Compound	Symmetry	System	measured	Method	Average volume per atom [Å³ per atom]
CaLaBiTe	R3m	-	-	r2SCAN	35.2
KAlSiO4	I-4	+2.4% isotropic strain within the (110) plane	unstrained KAlSiO4 (P63): volume 14.35 Å³/atom (diffraction)	MACE-MPA-0 (machine-learned potential)	16.5
Sr6Bi3I2Br	C2/m	-	-	HISS	40.3
AlGaP2O8	C2	-	-	r2SCAN	14.3
potassium hexafluorobromate(V) (KBrF6)	R-3m	-	-	rMS-RPBEl	18.9
Ga2AlP2Sb	P3m1	external pressure of 6 GPa	-	PBEsol	21.3
CaCu4P2	R-3m	+1% isotropic strain within the (0001) plane	-	PET-OMAD-S (machine-learned potential)	14.5
yttrium tribromide (YBr3)	C2/m	-	-	r²SCAN+rVV10	34.4